Simulation summary

In the lab, VRu (Pm-3m) shows a volume of 13.37 Å³/atom (diffraction). When CsCl-type VRu is calculated with LDA, the V/N is 12.9 Å3/atom.
We ran LDA on Ba2PbGeO6 [P2_1] (remark: doubtful: it includes the strain energy of another functional's geometry) and found that its formation energy from the elements is -2.21 eV/atom.
We ran rev-vdW-DF2 on BTe [R-3m] and found that its formation energy from the elements is 0.19 eV/atom.
When Ra2SrCaBr8 [C2/m] is calculated with r2SCAN, the average distance from Sr to its 8 nearest neighbors is 3.242 Å and the average distance from Ca to its 8 nearest neighbors is 3.172 Å.
We ran LC-ωPBE on GeSi3 [I-42d] (-3% uniaxial strain along [100]) and found that its computed band-gap energy is 4.71 eV.
We ran r2SCAN on RbCdAs [P4/nmm] (on the lattice of KCdAs) and found that its mean distance to the closest neighbouring atom is 3.010 Å and its mean Rb-site bond distance (CN = 9) is 3.540 Å.
When KPbSb [P6_3mc] is calculated with PBEsol, the lowest zone-center optical phonon frequency (negative if imaginary) is 26.77 cm-1.
We ran r2SCAN on ScAgS2 [R-3m] and found that its computed smallest valence-to-conduction band gap at the same k-point is 2.146 eV.
We ran r2SCAN on ω-Ti (+1.5% uniaxial strain along [0001], other dimensions held) and found that its mean distance to the closest neighbouring atom is 2.714 Å, its d_min(Ti–first shell) is 2.637 Å and its maximum first-shell bond length around titanium is 3.002 Å.
When Sr3CuAg2As3 [R32] is calculated with PBEsol, the V/N is 23.6 Å3/atom.
When In2LuAlSe6 [R3] is calculated with r2SCAN, the density is 6.081 g/cm^3, the mean distance to the closest neighbouring atom is 2.616 Å, the a-axis length is 6.813 Å, the lattice parameter c is 18.45 Å and the average distance from Se to its 4 nearest neighbors is 2.732 Å.
We ran SevenNet-0 (machine-learned potential) on As2CuO4 [P4/ncc] (remark: not the ground state) and found that its B_0 is 53 GPa.
We ran LDA on GaAlSSe2 [Cc] (-4.5% biaxial strain in the (001) plane, other dimensions held) and found that its computed smallest valence-to-conduction band gap at the same k-point is 1.900 eV.
Experiment gives ZnAl2Se4 (I-4) a volume of 23.58 Å³/atom (diffraction). When ZnAl2Se4 [I-4] is calculated with LDA, the V/N is 22.7 Å3/atom.
We ran PET-MAD-S 1.6 (machine-learned potential) on AgBiF4 [I41/amd] (+0.8% biaxial strain in the (001) plane) and found that its V/N is 15.3 Å3/atom.
When CaZn3SeTe3 [R3m] (-0.8% biaxial strain in the (0001) plane) is calculated with r2SCAN, the lowest zone-center optical phonon frequency (negative if imaginary) is 20.08 cm-1, the mean electronic dielectric constant ε_∞ is 6.534 and the orientationally averaged refractive index in the long-wavelength limit is 2.556.